DFT results

[DFT (PBEsol)] orthorhombic NbO6Pb2Sb [No. 38], +2.4% (001) biaxial strain, out-of-plane dimension fixed: computed band gap = 1.77 eV
[LAK] orthorhombic C6Cr3NbTa2 [No. 47], -0.75% uniaxial strain parallel to [010]: computed band gap = 0.00 eV
[PBE+U] orthorhombic LiMnO4Si [No. 19]: mean atomic volume = 10.4 A^3/atom
[HSE06@PBE] monoclinic Al3In2NP4 [No. 8], -1% equibiaxial strain in (010): computed smallest direct gap = 1.652 eV
[mBJ] rhombohedral Ge4NiPt3Ti4 [No. 160], +1.5% equibiaxial strain in (0001) (remark: doubtful): electron effective mass = 2.70 m₀
[HSE06@PBE] LiPb2O6I [Fm-3m], +3% biaxial strain in the (111) plane, other dimensions held: computed band gap = 3.81 eV
[DFT (PBE)] tetragonal BiSbTl2 [No. 123], uniaxial strain ∥ [001]: +2%, transverse dimensions constant: N(E) within ~0.2 eV of E_F = 0.520 states/eV per atom, average Fermi velocity = 6.414 10⁵ m/s
[DFT (PBEsol)] orthorhombic O6Pb2SnZr [No. 38]: ΔE relative to the Imm2 configuration = 16.33 meV atom⁻¹
[DFT (PBEsol)] orthorhombic KRbS3 [No. 36], -3% uniaxial strain parallel to [001]: min. optical phonon freq. at Γ (imag. as negative) = 54.13 1/cm, average high-frequency dielectric constant = 4.305, mean long-wavelength refractive index = 2.075
[PW91] gamma-vanadium dihydride: bulk modulus = 181 GPa
[DFT (PBE)] rhombohedral B2Co3Zr [No. 166]: mean atomic volume = 10.2 A^3/atom; vs observed: B2Co3Zr (P6/mmm): volume = 10.39 Å³/atom (diffraction)
[RPBE] hexagonal HfMoN2 [No. 187]: ΔE_f = -0.60 eV/atom
[DFT (PBEsol)] BaCdF4 [R-3m]: min. optical phonon freq. at Γ (imag. as negative) = 56.69 1/cm
[DFT (PBEsol)] trigonal C6HfSi5 [No. 156]: mass density = 4.853 g/cm³, average nearest-neighbor distance ⟨d_NN⟩ = 1.910 Å, lattice parameter along the a axis = 3.138 Å, cell parameter along the c axis = 15.69 Å, average nearest-neighbor distance at the 4-coordinate Hf site = 2.098 Å
[PET-MAD-S 1.6 (machine-learned potential)] monoclinic GeHfN8Si3Sn [No. 6]: mean atomic volume = 12.5 A^3/atom
[PBE+U] monoclinic CuF9FeSr2 [No. 4]: total magnetic moment per atom = 0.31 μB/atom
[GFN1-xTB (tight binding)] Cu5Cl4Br [I4/mmm]: c13 = 55.00 GPa, c33 = 129.7 GPa, c44 = 17.89 GPa
[LAK] orthorhombic Br2Cs2I4Sn [No. 44], -1.6% uniaxial strain parallel to [001]: computed smallest direct gap = 0.923 eV; vs observed: Br2Cs2I4Sn (alloy, Fm-3m): band gap = 1.4 eV (film, from diffuse reflectance spectra)
[DFT (PBE)] triclinic H4Na2NiO10Se2 [No. 2], +2% (100) biaxial strain, out-of-plane dimension fixed (remark: doubtful: the differences between the cells may be largely numerical noise or rounding): electron effective mass = 4.41 m₀
[r²SCAN+rVV10] monoclinic IIn4O4P [No. 12]: N(E) within ~0.2 eV of E_F = 0.256 states/eV per atom
[DFT (PBE)] tetragonal C2HfZr [No. 123], in the unit cell of ZrTiC2: average nearest-neighbor distance ⟨d_NN⟩ = 2.266 Å, average nearest-neighbor distance at the 6-coordinate Hf site = 2.273 Å
[DFT (PBE)] rhombohedral Hg2SeTe3Zn2 [No. 160]: mass density = 6.533 g/cm³, average nearest-neighbor distance ⟨d_NN⟩ = 2.688 Å, lattice parameter along the a axis = 4.466 Å, cell parameter along the c axis = 43.88 Å, average nearest-neighbor distance at the 4-coordinate Hg site = 2.775 Å
[PBEsol0] monoclinic CuNa4O3 [No. 9]: total magnetic moment per atom = 0.12 μB/atom
[DFT (PBEsol)] MoO2, sheet: average nearest-neighbor distance ⟨d_NN⟩ = 2.021 Å, thickness t measured between outermost atomic centres = 2.434 Å, lattice parameter along the a axis = 2.795 Å, average nearest-neighbor distance at the 6-coordinate Mo site = 2.021 Å